When ZrIr2B2 (P31) is calculated with r2SCAN, the heat of formation is -0.74 eV/atom.
We ran r2SCAN+rVV10 on kesterite Na2S4SnZn and found that its static dielectric constant ε0 is 7.9.
We ran r2SCAN on B2O3 (Fdd2, #43) and found that its maximum thickness-extensional electromechanical coupling k_t² is 0.5 %, its largest d33 over all crystal orientations is 2.4 pC/N, its maximum longitudinal piezoelectric stress coefficient is 0.20 C/m², its highest e31,f of a substrate-clamped film is 0.24 C/m², its maximum piezoelectric voltage constant g33 is 61.0 mV m/N and its maximum energy harvesting figure of merit e31,f²/ε is 1.6 GPa.
We ran LDA on HfSiTc (P-62m, #189) and found that its net magnetization is 0.00 μB/atom.
When LiCa3Cu2As3 (Amm2) is calculated with r2SCAN, the volume is 19.4 Å³/atom.
We ran PBEsol on OsTa2W (Fm-3m, #225) and found that its ρph(300 K) along the most conductive axis is 8.33 micro-ohm cm, its resistivity anisotropy ρ_max/ρ_min is 1.00, its phonon-limited electrical resistivity at 77 K from the Ziman formula is 1.19 micro-ohm cm, its temperature coefficient of the phonon-limited resistivity at 300 K is 0.37 % per K, its Drude relaxation time at 300 K is 35.8 fs and its unscreened plasma energy ħω_p calculated with the PBEsol functional is 4.05 eV.
When rock-salt NTa is calculated with r2SCAN, for the best-conducting or the mean polarisation, the ħω_p of the lowest plasmon (most conductive polarisation or polarisation average) is 17.70 eV.
We ran a learned potential, at 300 K with vibrations, on a structure that the potential relaxed and DFT didn't on rock-salt MnO (Fm-3m, #225) and found that its MLIP atomic volume at 300 K with phonon contributions is 10.97 Å³/atom. In the lab, MnO (Fm-3m) shows a volume of 10.98 Å³/atom (diffraction).